{"formula": "Sr4CrFeO6", "sg": "C2/m", "case": "-0.8% uniaxial strain along [001]", "xc": "PBEsol", "highest spin magnetic moment among all atomic sites [μ_B]": 2.326}
{"formula": "Dy2Si2O7 (dysprosium disilicate)", "sg": "C2/m, monoclinic", "xc": "r2SCAN", "highest spin magnetic moment among all atomic sites [μ_B]": 4.845}
{"formula": "layered lithium chromium oxide", "case": "spins ferromagnetic", "xc": "PBEsol", "highest spin magnetic moment among all atomic sites [μ_B]": 2.395, "measured": "LiCrO2 (R-3m): ordered moment = 2.68 μB (for Cr, give or take 0.13)"}
{"formula": "NaFeAs2O6", "sg": "R3, rhombohedral", "xc": "v2-sregTM", "remark": "not the ground state", "highest spin magnetic moment among all atomic sites [μ_B]": 3.990}
{"formula": "Mn7S2Te5", "sg": "R3m, rhombohedral", "xc": "r2SCAN", "highest spin magnetic moment among all atomic sites [μ_B]": 4.529}
{"formula": "magnesium manganese chloride Mg2MnCl6", "sg": "C2/m, monoclinic", "case": "spins alternating (001) planes", "xc": "r2SCAN+rVV10", "highest spin magnetic moment among all atomic sites [μ_B]": 4.521, "total energy relative to the ferromagnetically initialized calculation [meV per Mn atom]": -0.12}
{"formula": "Y2MnZrS6", "sg": "R3", "case": "spins parallel", "xc": "HSE06", "highest spin magnetic moment among all atomic sites [μ_B]": 4.445}
{"formula": "Mn2CrSe4", "sg": "P-42m", "case": "on the lattice of Cu2CrSe4", "xc": "M06-SX", "remark": "doubtful", "highest spin magnetic moment among all atomic sites [μ_B]": 4.002}
{"formula": "cobalt gallium selenide Co2Ga2Se5", "sg": "P-3m1, trigonal", "case": "at 4.5 GPa", "xc": "HISS", "highest spin magnetic moment among all atomic sites [μ_B]": 1.409}
{"formula": "Pr2Zr2O5S2", "sg": "I4/mmm", "case": "+3% biaxial strain in the (001) plane", "xc": "HSE06", "highest spin magnetic moment among all atomic sites [μ_B]": 1.904}
{"formula": "CaMn3SiGe3O12", "sg": "R-3, rhombohedral", "case": "on the lattice of CaCu3SiGe3O12", "xc": "HSE06", "highest spin magnetic moment among all atomic sites [μ_B]": 4.362}
{"formula": "MnSe", "sg": "P63/mmc", "xc": "PBEsol", "highest spin magnetic moment among all atomic sites [μ_B]": 3.731}
{"formula": "Mn2P2O7 (manganese(II) pyrophosphate)", "sg": "P21/c, monoclinic", "xc": "HSE06", "highest spin magnetic moment among all atomic sites [μ_B]": 4.247}
{"formula": "cubic SrVO3", "sg": "Pm-3m, cubic", "case": "+0.5% uniaxial strain along [110]", "xc": "PBEsol", "remark": "doubtful", "highest spin magnetic moment among all atomic sites [μ_B]": 0.255}
{"formula": "VSn4S6Se4", "sg": "P3m1, trigonal", "xc": "HISS", "highest spin magnetic moment among all atomic sites [μ_B]": 1.944}
{"formula": "Na2US3", "sg": "C2/m", "xc": "HSE06", "highest spin magnetic moment among all atomic sites [μ_B]": 2.022}
{"formula": "kaliochalcite (KH3Cu2S2O10)", "xc": "r2SCAN", "highest spin magnetic moment among all atomic sites [μ_B]": 0.706}
{"formula": "CoRhCl6", "sg": "R-3", "case": "at 12 GPa", "xc": "PBEsol", "highest spin magnetic moment among all atomic sites [μ_B]": 0.000}
{"formula": "cadmium chromium vanadium oxide CdCr2VO6", "sg": "R3, rhombohedral", "case": "R3 order with 12% unlike pairs", "xc": "PBEsol", "highest spin magnetic moment among all atomic sites [μ_B]": 2.495, "total energy with respect to the R3 configuration with 100% unlike-atom pairs [meV per atom]": 1.994}
{"formula": "V-Sn compound VSn4", "sg": "I-42m, tetragonal", "case": "+1% uniaxial strain along [100]", "xc": "r2SCAN", "remark": "doubtful", "highest spin magnetic moment among all atomic sites [μ_B]": 1.950}
{"formula": "BaFeS2O8", "sg": "P-3m1", "case": "+1.5% uniaxial strain along [0001], other dimensions held", "xc": "r2SCAN", "highest spin magnetic moment among all atomic sites [μ_B]": 3.601, "elastic strain energy [meV per atom]": 0.803, "stress along the uniaxial loading direction (positive for tension) [GPa]": 1.181}
{"formula": "Ni2AgSn2", "sg": "I41/amd", "xc": "PBE", "highest spin magnetic moment among all atomic sites [μ_B]": 0.000}
{"formula": "ruthenium silver fluoride RuAgF6", "sg": "P-31c, trigonal", "xc": "B1WC", "highest spin magnetic moment among all atomic sites [μ_B]": 2.181}
{"formula": "BaRuSbO6", "sg": "P312, trigonal", "xc": "MS2", "highest spin magnetic moment among all atomic sites [μ_B]": 1.969}
{"formula": "gadolinium molybdenum oxide Gd2MoO6", "sg": "I-42m, tetragonal", "xc": "HSE06", "highest spin magnetic moment among all atomic sites [μ_B]": 6.846}
{"formula": "NpF4 (neptunium tetrafluoride)", "sg": "I41/amd, tetragonal", "xc": "sX-LDA", "highest spin magnetic moment among all atomic sites [μ_B]": 3.082}
{"formula": "FeI3 (iron(III) iodide)", "sg": "C2/m, monoclinic", "xc": "HSE06", "highest spin magnetic moment among all atomic sites [μ_B]": 3.984}
{"formula": "yttrium molybdenum oxide Y5Mo2O12", "sg": "C2/m, monoclinic", "case": "+3% uniaxial strain along [100]", "xc": "rMS-RPBEl", "highest spin magnetic moment among all atomic sites [μ_B]": 0.335}
{"formula": "Mo4GaTe4Se4", "sg": "F-43m, cubic", "case": "+0.75% biaxial strain in the (001) plane", "xc": "HSE06", "highest spin magnetic moment among all atomic sites [μ_B]": 0.245}
{"formula": "CaV2O4", "sg": "Fd-3m", "xc": "r2SCAN+SOC", "highest spin magnetic moment among all atomic sites [μ_B]": 1.858, "magnitude of the largest atomic orbital magnetic moment [μ_B]": 0.046, "measured": "CaV2O4 (monoclinic distorted CaFe2O4-type, P21/c): ordered moment = 1.01 μB (single crystal, for V, 6 K, single-crystal neutron diffraction)"}
{"formula": "Ba4TiRuO8", "sg": "Cmmm", "case": "-1.5% uniaxial strain along [010]", "xc": "HSE06", "highest spin magnetic moment among all atomic sites [μ_B]": 1.474}
{"formula": "ZrV2Te4", "sg": "C2/m", "xc": "HSE06", "highest spin magnetic moment among all atomic sites [μ_B]": 2.378}